First-principles data

MgZn2Te3 in P63mc
functional: PBEsol
hole mass (harmonic mean over directions): 0.262 m_e

BiSb in Fm-3m
functional: PBE+D3(BJ)
shear modulus (Hill average): 28.34 GPa
Young's modulus (Hill average): 72.90 GPa
energy relative to the R3m structure: 30.65 meV/atom

Mo5B2Si in I4/mcm, +2.4% biaxial strain in (001), no Poisson relaxation
functional: r2SCAN
density of states within about 0.4 eV of the Fermi level: 0.624 states/eV per atom
energy relative to the unstrained cell: 29.04 meV/atom
mean in-plane stress, positive in tension: 14.36 GPa

ordered Mg0.5Zn0.5O in Pm, biaxial ε_∥ = -2.25%, (001) plane
functional: PBE
hole mass (harmonic mean over directions): 1.084 m_e
energy relative to the unstrained cell: 7.078 meV/atom
mean in-plane stress, positive in tension: -3.920 GPa

silicon diselenide (SiSe2) in P63/mmc
functional: rev-vdW-DF2
formation energy: 0.04 eV/atom
observed: SiSe2 (Ibam): formation enthalpy = -180 kJ/mol (298 K, thermochemical tables)

ordered Mg0.8Zn0.2O in I4/mmm
functional: MACE-MPA-0 (machine-learned potential)
volume: 9.8 Å³/atom

Si4GeC3 in P-43m
functional: PET-OMat-S (machine-learned potential)
volume: 12.9 Å³/atom

K2NaGaP2 in Ibam, uniaxial [010] strain of +3%
functional: revPBE
remark: doubtful
hole mass (harmonic mean over directions): 0.581 m_e

dolomite-type SrB2SnO6 in R-3, biaxial ε_∥ = +3%, (0001) plane
functional: PBE
static dielectric constant: 10.4

Sc5GaN6 in P-6m2
functional: MACE-MPA-0+D3(BJ) (machine-learned potential)
volume: 12.8 Å³/atom

IrCu in Pm-3m
functional: PBEsol
remark: without LO-TO splitting
highest zone-center phonon frequency: 252 cm-1

Ge3Sn3N8 in P-6
functional: PBE
volume: 14.7 Å³/atom

MgCoMn4O8 in F222
functional: PBE+U
lattice constant a: 8.171 Å
lattice constant b: 8.237 Å
lattice constant c: 9.401 Å

GeGa2Se2Te2 in I-4m2
functional: r2SCAN
volume: 24.8 Å³/atom

GeSi3 in Pmc21, +4.5% shear strain between [001] and [100]
functional: GFN1-xTB (tight binding)
lowest optical phonon at the zone centre (negative if imaginary): 64.46 cm⁻¹

Pb3SiGe4 in P3m1, uniaxial [1-100] strain of +0.75%
functional: PBEsol
volume: 28.8 Å³/atom